Computed values

Calculations on 1T-TiTe2 in P-3m1 (+0.5% uniaxial strain along [11-20]) with HSE06+D3(BJ) yield a calculated band gap of 0.00 eV. As measured, unstrained TiTe2 (P-3m1) has a band gap of 0 eV (metallic, no gap).
Calculations on cubic plutonium boride PuB12 in Fm-3m (+1% uniaxial strain along [001]) with HSE06 yield a calculated band gap of 0.00 eV.
Calculations on monoclinic PtC2O4 in P2_1/c with r2SCANh yield a calculated band gap of 2.54 eV.
Calculations on orthorhombic lanthanum tantalum oxide LaTaO4 in Pbca (-2.4% biaxial strain in the (001) plane) with HSE06 yield a calculated band gap of 4.24 eV.